How well do first-principles methods describe Li2BaSiO4 (P63cm)?

### Volume
| source | value | notes |
|---|---|---|
| experiment | 12.55 Å³/atom | 298 K, diffraction |
| HSE06 hybrid DFT | 12.56 Å³/atom | calculated |
| r2SCAN meta-GGA | 12.53 Å³/atom | calculated |